| compound | symmetry | functional | result | experimental value |
|---|---|---|---|---|
| Na2CeUCl8 | P2/m | HSE06 | calculated direct band gap 2.52 eV | - |
| Hf4FeCoP2 | Pm | r2SCAN | Hf 5d orbital occupancy per atom 3.1; occupied Hf 5d band centre relative to EF -2.36 eV; Fe 3d orbital occupancy per atom 6.8; occupied Fe 3d band centre relative to EF -2.22 eV; Co 3d orbital occupancy per atom 7.9; occupied Co 3d band centre relative to EF -1.87 eV | - |
| ErCu3Fe4O12 | Im-3 | r2SCAN+U | me* (DOS) 28 m_0; 300 K effective density of conduction-band states NC 3.8e+21 cm^-3; energy difference from the first conduction band to the next with the same spin 0.00 eV; mh 2.3 m_0; mh* (DOS) 4.4 m_0; 300 K effective density of valence-band states NV 2.3e+20 cm^-3 | - |
| SrPd(PO4)2 | P-3 | r2SCAN | V/N 12.1 Å³ per atom | - |
| Ca3Sb4 | Cmcm | r2SCAN+rVV10 | ε2^inter(0.5 eV) 35; ε2^inter(0.75 eV) 13; ε2^inter(1 eV) 13; ε2^inter(1.25 eV) 22; ε2^inter(1.5 eV) 23; ε2^inter(2 eV) 22 | - |
| BiCrO3 | R3c | HSE06 | calculated Eg 3.45 eV | BiCrO3 (monoclinic distorted perovskite, C2/c): band gap 1.4 eV (powder, soft X-ray emission and absorption) |
| Sc2Nb4Si3C3 | C2/c | r2SCAN | ρ × λ (worst axis) 28.0 ×10⁻¹⁶ Ω m² | - |
| SrRuIrB2 | I-4m2 | r2SCAN | ε2^inter(3 eV) 7.1; ε2^inter(5 eV) 7.6 | - |
| AgAuF6 | R-3 | r2SCAN shifted to the HSE06 gap | long-wavelength index of refraction 2.99; optical dielectric constant 8.93; n(589 nm) 2.42; birefringence in the long-wavelength limit 0.101; Δn(589 nm) 0.176; optical absorption edge at 1 μm⁻¹ (direct transitions only) 1.73 eV | - |
| CsCd2Zn2As3 | P4mm | HSE06 | calculated direct band gap 0.54 eV; calculated Eg (with SOC) 0.43 eV; calculated direct band gap with SOC 0.43 eV | - |
| Zr2Ni3Ga | P63/mmc | r2SCAN | Zr 4d contribution to N(EF) in states per eV per Zr atom 1.01; Ni 3d contribution to N(EF) in states per eV per Ni atom 0.57; Ga 4s contribution to N(EF) in states per eV per Ga atom 0.033; Ga 4p contribution to N(EF) in states per eV per Ga atom 0.22 | - |
| Ag2CuAsS4 | I-4 | r2SCAN | second-order elastic constant C16 -1.9 GPa | - |